Calculated properties

Task: estimate the PBE result for CsCl-type RuGa (at a pressure of 6 GPa).
Answer: cell volume per atom 13.6 Å³/atom
When RuGa (Pm-3m) at ambient pressure is measured, the volume is 13.64 Å³/atom (diffraction).

Task: estimate the r²SCAN result for InN (at a pressure of 6 GPa).
Answer: cell volume per atom 15.0 Å³/atom
When InN (P63mc) at ambient pressure is measured, the volume is 15.39 Å³/atom (diffraction).

Q: What does PBEsol give for NbAl (I41/amd)?
A: The average DOS within approximately ±0.2 eV of the Fermi level is 0.544 states/eV per atom, the avg. Fermi velocity vF is 4.335 10⁵ m/s, the direction-averaged Drude plasma frequency is 4.264 eV, the basal-plane Drude plasma energy ħω_p is 3.600 eV, the free-carrier plasma energy in the c direction is 5.350 eV and the direction-averaged ρλ is 13.15 10⁻¹⁶ Ω m².

Q: What does PBEsol give for cubic Laves phase YAl2 (remark: without LO-TO splitting)?
A: The highest phonon wavenumber at q = 0 (without LO–TO splitting) is 398 cm⁻¹.